Calculated properties

## germanium, Ti at an interstitial site, N↑ − N↓ equivalent to 2 μB at q = +2 and 3 μB at q = +1
DD-r²SCAN results
remark: such values missed their lab check
emission width at 0 K (electron capture at charge +2): 0.07 eV

## OH⁻ + Cd DEA channel of gaseous Cd(OH)
ωB97M-V//ωB97X-D3(BJ) results
remark: not checked against measurements
thermochemical threshold energy at 0 K: -0.30 eV

## Ru (single atom) / free-standing pristine 1L 1T-HfS$_{2}$, adsorption site, 48-atom periodic sheet
HSE06+rVV10 on r²SCAN+rVV10 geometries results
highest filled level relative to the vacuum (on the atom's side): -6.45 eV
lowest empty level relative to the vacuum (on the atom's side): -4.62 eV

## a-InGaZnO (In:Ga:Zn = 1:3:6), O atom (bonded to 3 Ga; 3.51 Å from the defect) at interstitial H (charge -1; as a hydroxyl; nearest metals Zn at 2.4 Å, Zn at 2.5 Å, Zn at 2.6 Å, Ga at 2.6 Å and Zn at 3.0 Å)
LAK on r²SCAN geometries results
remark: such values missed their lab check; a learned potential made the glass; metals trap two of the electrons, and in HSE06 such forms are almost never as stable as charge +1; includes a lasting rearrangement of the glass
quadrupole coupling C_Q of ¹⁷O: 5.57 MHz

## α-cristobalite SiO$_{2}$(101) with a single-silanol density of 4.9 nm⁻², band of the O-H stretch of OH bonded to Si (3 modes per cell) at the reacting site before the step O-H* + Si(nPr)(OMe)3 → O-Si(nPr)(OMe)2* + MeOH, computational cell 1.6 nm² in area
rev-vdW-DF2 results
remark: not checked against measurements
infrared intensity (per cell, field normal to the surface): 7.2 km/mol

## non-crystalline In-Zn oxide of metal composition In:Zn = 1:3, Zn atom (neighbours O at 1.98, 1.99, 2.00 and 2.01 Å; nearest metal Zn at 2.81 Å), sample 4, generated by quenching, no defect introduced
HSE06 ΔSCF on r²SCAN geometries results
remark: not checked against measurements; a learned potential made the glass
core-level Zn 2p binding-energy shift (relative to its element's mean in the defect-free film): -0.29 eV

## monoclinic hafnium(IV) oxide [P2$_{1}$/c], Mn substituting for Hf, charge +1, spin 2, about C1 symmetry, nucleus: O with 3 Hf at 2.05 to 2.14 Å, 5.19 Å from the atom with the most spin
r²SCAN on HSE06 geometries results
remark: the ground state is unsure
net spin on the atom (in its Voronoi cell): 0.100 electrons

## HfSiO4 [I41/amd], vacancy of O next to a vacancy of Si, charge -1, spin 1/2, about C1 symmetry, nucleus: Hf with 8 O at 2.05 to 2.27 Å, 2.05 Å from the atom with the most spin
DD-PBE0 on HSE06 geometries results
remark: this charge is never the stable one
net spin on the atom (in its Voronoi cell): -0.004 electrons

## SrTiO$_{3}$ in the amorphous state, reaction Ti-O + H2O → Ti-OH + H-O of one molecule with one Ti-O bond, Ti–O scission at a site chosen as representative, 1.78 Å bond, target Ti bound to 4 O, leaving-group O shared by 1 Ti and 3 Sr at 99°, 108° and 133° to the cleaved bond
transition-state theory on r²SCAN+rVV10 results
remark: not checked against measurements; a learned potential made the glass; other bonds change too; includes the molecule's move from another atom, where it may react more easily; the attacked bond doesn't fully break; no tunnelling or back reaction
log10 of the prefactor in s⁻¹ (including the zero-point term, 25 °C): 13.8
log10 of the prefactor in s⁻¹ (including the zero-point term, 400 °C): 13.4
log10 of the prefactor in s⁻¹ (including the zero-point term, 900 °C): 13.3

## amorphous Si2N2O, one H2O molecule, at one cell's lowest site, centred 2.37 Å from the nearest atom of the undisturbed glass, closest contact H to O 1.72 Å
r²SCAN on r²SCAN+rVV10 geometries results
remark: not checked against measurements; a learned potential made the glass; for the intact gas, which may also react with the glass
solution energy (from the free gas, negative if bound): -0.48 eV

## tetragonal (P42/nmc) Hf0.5Zr0.5O2 with Si on 12.5% of the cation sites, stress-free, one quasi-random Hf14Zr14Si4O64 cell
r²SCAN+rVV10 results
remark: this method missed its lab check; the tetragonal cell is distorted, and is tetragonal only on average; the cell is held, and may deform if free
mean static permittivity (at fixed strain): 29.3
lowest principal static permittivity (at fixed strain): 19.5
middle principal static permittivity (at fixed strain): 32.5
highest principal static permittivity (at fixed strain): 35.9

## gas-phase dissociation SiCl3(OiPr)⁻ → SiCl3 + OiPr⁻
ωB97M-V//ωB97X-D3(BJ) results
remark: not checked against measurements
dissociation energy at 0 K: 3.74 eV

## splitting of chemisorbed SiBr$_{2}$ into adsorbed SiBr and a bromine adatom on Si-terminated MoSi$_{2}$(112) with the tetragonal structure
harmonic transition-state theory on RPBE//rev-vdW-DF2 results
remark: the surface itself rearranges
log10 of the backward rate constant in s⁻¹ (300 °C, per site at unit coverages): 6.7

## the gas-phase dissociative ionization e⁻ + Si2H6 → SiH3⁺ + SiH3 + 2 e⁻
ωB97M-V//ωB97X-D3(BJ) results
remark: not checked against measurements
thermochemical threshold energy at 0 K: 11.26 eV

## ZnO in the wurtzite structure, (0001)-oriented film at 0% epitaxial strain, biaxial, uniform switching through the hexagonal layered (h-BN-type) phase
r2SCAN results
remark: the same calculation in r2SCAN+rVV10 missed its lab check; real films switch at far lower fields
intrinsic coercive field from the path's steepest slope (forward): 28.5 MV/cm
intrinsic coercive field from the path's steepest slope (backward): 28.4 MV/cm

## silicon (100) surface, 2×1 dimer reconstruction, with one chlorine atom on each dimer atom, reaction Cl* + Si2H6 → SiH3* + SiH3Cl, 1.18 nm² of surface per supercell
HSE06-D3(BJ)//r²SCAN+rVV10 results
remark: r2SCAN+rVV10 missed its lab check on barriers; a higher saddle may lie on the way; a lower, reacted state exists; the saddle covers only part of the step
activation barrier (from the adsorbed state): 2.33 eV

## (0001) face of ruthenium with 25% of its hcp hollows filled by oxygen in a 2×2 superstructure, surface Ru atom (bonded to 9 Ru, and to Cl and Ti of the adsorbate; 1.2 Å below the adsorbate-free surface's top heavy atom) beside intact adsorbed TiCl4, θ = 0.99 nm⁻²
r²SCAN+rVV10 results
remark: partly dissociated, with a bond stretched by over 18%; at best metastable, as a reacted form is lower; a bond of the surface opens
shortest bond length Ru-Ru: 2.57 Å
longest bond length Ru-Ru: 2.83 Å
bond length Ru-Cl (to the adsorbate): 2.45 Å
bond length Ru-Ti (to the adsorbate): 3.00 Å

## Hf$_{0.5}$Zr$_{0.5}$O$_{2}$ in the tetragonal P42/nmc structure with Sc replacing 12.5% of the cations, charge-balanced by vacancies on 3.12% of the O sites, lattice-matched to the polar phase's (001) plane under 0% biaxial strain, own minimum-energy orientation, cation disorder from a single Hf$_{14}$Zr$_{14}$Sc$_{4}$O$_{62}$ SQS
r²SCAN+rVV10 results
effective coordination number of Sc: 6.1
mean bond length of Sc: 2.142 Å
effective coordination number of Hf: 6.6
mean bond length of Hf: 2.138 Å
effective coordination number of Zr: 6.5
mean bond length of Zr: 2.150 Å

## adsorbate-free (111) surface of CoSi$_{2}$ with Si/Co/Si as its top three atomic layers, surface Co atom (bonded to 6 Si, and to C of the adsorbate; 0.1 Å below the adsorbate-free surface's top heavy atom) beside intact adsorbed CoCp(CO)2, θ = 0.91 nm⁻²
RPBE ΔSCF on r²SCAN+rVV10 geometries results
remark: its lab check passed, but had no case like this; partly dissociated, with a bond stretched by over 18%
core-level Co 2p3/2 binding-energy shift (relative to the substrate's own line): 0.27 eV

## an isolated pair of neutral H and Cd atoms, lowest electronic state found
scalar-relativistic r²SCAN results
highest occupied orbital energy (0.05 Å apart): -3.11 eV
highest occupied orbital energy (0.07 Å apart): -3.11 eV
highest occupied orbital energy (0.1 Å apart): -3.12 eV
highest occupied orbital energy (0.125 Å apart): -3.13 eV
highest occupied orbital energy (0.15 Å apart): -3.14 eV
highest occupied orbital energy (0.2 Å apart): -3.14 eV

## ScOs2 [P63/mmc]
r2SCAN results
lattice constant a: 5.181 Å
lattice constant c: 8.526 Å
experimental value: a = 5.179, c = 8.484 Å (hexagonal Laves C14, MgZn2-type, 300 K, powder XRD)

## a regular Al-O bond near the interface of Al2O3 on GaN(0001), 1.6 Å into the amorphous Al2O3 from interface 1, the Ga face, (0001), of GaN against Al2O3, total charge 0, reaction: among the atoms of Al-O + H2, a step that breaks Ga-O, O-Al and H-H and forms Ga-H and O-H
r²SCAN+rVV10 results
remark: one path at one site in one model; a more direct path may be much lower; not checked against measurements
energy of the transition state relative to the neutral site alone and H2 in the gas: 1.63 eV

## perovskite-type SrTiO$_{3}$ in which germanium replaces 1 of the titanium atoms in 4 formula units, equilibrium P4/m lattice, pseudocubic axes a, b, c from shortest to longest
PBEsol results
remark: the same calculation in PBEsol on the r2SCAN+rVV10 structure missed its lab check
optical permittivity along a: 5.74
optical permittivity along b: 5.74
optical permittivity along c: 5.73

## TS for the homogeneous vapor-phase exchange of ligands that converts Zn(CH$_{3}$)$_{2}$ and Si$_{2}$H$_{6}$ into ZnH(CH$_{3}$) and CH$_{3}$SiH$_{2}$SiH$_{3}$, on the singlet potential energy surface
ωB97X-D3(BJ) results
Zn-C distance (breaking bond): 2.20 Å
Zn-C Mayer bond order (breaking bond): 0.44
Si-H distance (breaking bond): 1.68 Å
Si-H Mayer bond order (breaking bond): 0.47
Zn-H distance (forming bond): 1.70 Å
Zn-H Mayer bond order (forming bond): 0.45

## InGaZnO$_{4}$ in the amorphous state, O atom (bonded to 1 In, 1 Ga and 2 Zn; 2.75 Å from the defect) at an O vacancy (charge +2; the missing O was bonded to 2 In and 2 Zn; nearest metals Zn at 2.0 Å, In at 2.2 Å, In at 2.5 Å, Zn at 2.6 Å and Ga at 3.1 Å)
LAK on r²SCAN geometries results
remark: such values missed their lab check; a learned potential made the glass; includes a lasting rearrangement of the glass
quadrupole coupling C_Q of ¹⁷O: -2.70 MHz

## unfunctionalized Cu$_{2}$O(111), ordered monolayer of the thiol C12H10S (R-SH → RS* + H*, R = biphenyl-4-yl, H* on a surface anion), 3.23 × 10¹⁴ molecules/cm², 1 per cell
optB88-vdW on rev-vdW-DF2 geometries results
remark: not checked against measurements; a non-stoichiometric surface may be more stable; includes a rearrangement of the surface
reaction energy per molecule (from the uncoated surface and the gas, negative if favourable): -2.82 eV

## a-InGaZnO (In:Ga:Zn = 1:3:2), O atom (bonded to 2 In and 2 Ga; 3.28 Å from the defect) at interstitial H (charge -1; as a hydroxyl; nearest metals Ga at 2.4 Å, Zn at 2.7 Å, Ga at 2.9 Å, In at 3.1 Å and In at 3.2 Å)
HSE06 on r²SCAN geometries results
remark: such values missed their lab check; a learned potential made the glass; metals trap two of the electrons, and in HSE06 such forms are almost never as stable as charge +1; includes a lasting rearrangement of the glass
quadrupole coupling C_Q of ¹⁷O: -2.11 MHz

## surface reaction Al(N(CH$_{3}$)$_{2}$)Cl(ads) → AlCl(ads) + N(CH$_{3}$)$_{2}$(ads) on RhAl(110) with Al/Rh termination
rev-vdW-DF2 results
remark: this method puts whole depositions too far uphill
reaction energy (each species adsorbed separately): 0.48 eV

## O vacancy with added F near the interface of SiO2 on the polar faces of 4H-SiC, 0.9 Å into the a-SiO$_{2}$ from interface 1, (0001) Si face of 4H-SiC in contact with SiO$_{2}$
HISS results
remark: one site in one model; not checked against measurements
binding energy (positive if bound) relative to a free F atom (charge +1 before and after): 7.23 eV
binding energy (positive if bound) relative to a free F atom (charge 0 before and after): 4.10 eV
binding energy (positive if bound) relative to a free F atom (Fermi level at the VBM of 4H-SiC): 5.94 eV
binding energy (positive if bound) relative to a free F atom (Fermi level at mid-gap of 4H-SiC): 5.45 eV

## neutral He atom interacting with a neutral Se atom in vacuum, lowest-energy electronic solution found, head-on encounter, energy as E$_{CM}$
scalar-relativistic Hartree-Fock results
remark: not checked against measurements
distance of closest approach (at 1000 eV): 0.2337 Å
distance of closest approach (at 3000 eV): 0.1336 Å

## a-Al$_{2}$O$_{3}$ on a-SiO$_{2}$, O atom (bonded to 3 Al at 1.80 to 1.87 Å; 2.7 Å from the defect's centre; 4.6 Å into the amorphous Al2O3 from the interface) at an O vacancy (charge +2; 4.4 Å into the amorphous Al2O3 from the interface) in a stack
HSE06 results
remark: one small model of the interface; includes a wider rearrangement of the stack
intrinsic-atomic-orbital (IAO) charge of O (ground state): -0.88 e

## (Zn, Ge)-codoped w-AlN with Zn on 16.7% and Ge on 16.7% of cation sites, stress-free, Al$_{32}$Zn$_{8}$Ge$_{8}$N$_{48}$ SQS supercell, one configuration, monodomain
r2SCAN results
remark: the same calculation in r2SCAN+rVV10 missed its lab check
piezoelectric constant d33: 3.7 pm/V
piezoelectric constant d31: -1.7 pm/V
piezoelectric constant d15: -2.9 pm/V
piezoelectric constant d33,f of a clamped film (along c): 2.79 pm/V